DFT results

[HSEsol] MgTiGeO5 (Amm2, no. 38), biaxially strained by +1.5% in the (100) plane: computed smallest direct gap = 4.350 eV
[HSE06@PBE] GaB5N3P3 (P-6m2), at 1 GPa: computed smallest direct gap = 0.941 eV
[HSEsol] ordered CdS0.5Se0.5 (P4/mmm, no. 123), -0.8% uniaxial strain parallel to [001]: computed smallest direct gap = 1.406 eV
[DFT-PBE] La3YO6 (R-3, no. 148): computed smallest direct gap = 3.868 eV
[DFT-r2SCAN] rhombohedral perovskite BiAlO3, (0001)-plane biaxial strain: -2.25%, cell clamped out of plane: computed smallest direct gap = 3.386 eV
[revTPSS] CdZnSeTe (R3m, no. 160): computed smallest direct gap = 0.887 eV
[GFN1-xTB (tight binding)] ordered MoS0.5Se1.5 (P-6m2, no. 187), biaxially strained by -0.75% in the (0001) plane (remark: doubtful: it relaxed to a cell whose proportions differ from the given one's by over 8%): computed smallest direct gap = 0.480 eV
[GW (G₀W₀@PBE)] ordered Ga0.75Al0.25N (P3m1, no. 156), under an applied pressure of 10 GPa: computed smallest direct gap = 4.010 eV [observed: Ga0.75Al0.25N (alloy, P63mc): band gap = 3.95 eV (film, 106 nm, 300 K, spectroscopic ellipsometry)]
[DFT-PBE] LiLaW2O8 (I-4, no. 82): computed smallest direct gap = 4.090 eV
[GW (G₀W₀@PBE)] ZrMoO5 (Pm, no. 6), biaxially strained by +2% in the (010) plane: computed smallest direct gap = 2.916 eV
[PW91] SnSiO4 (Cmmm), -2% biaxial strain in the (001) plane: computed smallest direct gap = 2.340 eV
[PW91] AlSb: computed smallest direct gap = 1.312 eV [observed: smallest direct gap = 2.3 eV (zincblende, 0 K, at zone centre)]
[AM05] Sr3ReH7 (P63/mmc, no. 194), +3% uniaxial strain parallel to [0001]: computed smallest direct gap = 1.175 eV
[HSE06@PBE] YInGa2Al2P6 (Cm, no. 8): computed smallest direct gap = 2.019 eV
[DFT-HSE06] AgCu3OS (R3m): computed smallest direct gap = 2.173 eV
[rev-vdW-DF2] GaBN2 (P-62m): computed smallest direct gap = 2.394 eV
[PW91] InYAl2N4 (Pmm2, no. 25): computed smallest direct gap = 0.502 eV
[HSE06@PBE] willemite-II Si3N4 (I-43d), +2% uniaxial strain along [111], other dimensions held: computed smallest direct gap = 5.560 eV [observed: unstrained Si3N4 (c (cubic), Fd-3m): band gap = 4.8 eV]
[PBE0@PBE] Ga2Al4As3Sb3 (Cm, no. 8), [100]–[010] shear strain: +6.75%: computed smallest direct gap = 1.395 eV
[HSE06@PBE] Li6ZnO4 (P42/nmc, no. 137): computed smallest direct gap = 5.317 eV
[HSE06@PBE] ordered Cd0.875Hg0.125Se (Cm, no. 8): computed smallest direct gap = 1.224 eV
[HSE06@PBE] H3TeCCl3 (P21/c, no. 14): computed smallest direct gap = 4.132 eV
[GW (G₀W₀@PBE)] α-CaF2, +2% uniaxial strain parallel to [001]: computed smallest direct gap = 10.85 eV [observed: unstrained CaF2 (fluorite, Fm-3m): smallest direct gap = 11.7 eV (single crystal, Γ15-Γ1 interband transition, above exciton peak, reflection spectra)]
[DFT-PBE] MgCd3Zn4O8 (Pm), +2.25% uniaxial strain along [001]: computed smallest direct gap = 0.345 eV
[PBE0] Bi4S3Te3 (R3m): computed smallest direct gap = 1.160 eV [observed: Bi2Te1.5S1.5 (alloy, R-3m): band gap = 0.2 eV (ARPES at 10-80 K)]
[HSE06@PBE] CdSn2GeO4 (Cm, no. 8), under an applied pressure of 3 GPa: computed smallest direct gap = 1.400 eV
[GW (G₀W₀@PBE)] ordered In0.5Ga0.5P (P3m1, no. 156), under an applied pressure of 6 GPa: computed smallest direct gap = 1.607 eV [observed: In0.5Ga0.5P (alloy, F-43m) at ambient pressure: band gap = 1.85 eV (direct)]
[PBE+D3(BJ)] NaKHgTe2 (P-4m2, no. 115), keeping the NaAgHgTe2 lattice: computed smallest direct gap = 0.384 eV
[HSEsol] Sr2ZrTiO6 (P4/mmm, no. 123): computed smallest direct gap = 3.664 eV
[PBE0] Ba3SnTi2O9 (Cmm2, no. 35): computed smallest direct gap = 4.794 eV
[HSE06@PBE] BAs (F-43m, no. 216), keeping the BP lattice: computed smallest direct gap = 4.340 eV [observed: unstrained BAs (F-43m): smallest direct gap = 4.12 eV (298 K, ellipsometry)]
[DFT (LDA)] ordered AlP0.5As0.5 (P3m1, no. 156), keeping the Ga2PAs lattice: computed smallest direct gap = 1.653 eV